Computed values

Sb2OS2 (Cmc21)
functional: GGA-PBEsol
V/N: 20.7 Å^3/atom
experiment: Sb2OS2 (P-1): volume = 21.36 Å³/atom (diffraction)

PtGaSi (P4/nmm)
functional: r²SCAN
V/N: 16.6 Å^3/atom

TaMoCo5Pt (P1)
functional: PET-OMat-S (machine-learned potential)
V/N: 12.5 Å^3/atom

Ca4Fe4P4C3N (I4mm)
functional: HSE
V/N: 14.6 Å^3/atom

ordered Cd0.8Zn0.2S (Imm2)
functional: Stillinger-Weber (force field)
V/N: 23.7 Å^3/atom

Be2Cd3SSe4 (Imm2)
functional: PET-OMat-S (machine-learned potential)
V/N: 23.5 Å^3/atom

Mg4La4N4SO3 (Cm)
functional: GGA-PBEsol
V/N: 17.2 Å^3/atom

TaSn2 (I4/mcm)
functional: PET-OMat-S (machine-learned potential)
V/N: 22.9 Å^3/atom
experiment: TaSn2 (Fddd): volume = 22.04 Å³/atom (diffraction)

RuIrCu3Al5 (Cm)
functional: MACE-MPA-0 (machine-learned potential)
V/N: 14.5 Å^3/atom

ReO3-type WO3
functional: vdW-DF-C09
V/N: 13.9 Å^3/atom
experiment: WO3 (P21/c): volume = 13.24 Å³/atom (diffraction)

MnRu2RhGa2 (C2/m)
functional: r²SCAN
remark: not the ground state
V/N: 13.5 Å^3/atom

MnP-type FeAs
functional: GGA-PBEsol
remark: not the ground state
V/N: 12.8 Å^3/atom
experiment: volume = 13.82 Å³/atom (diffraction)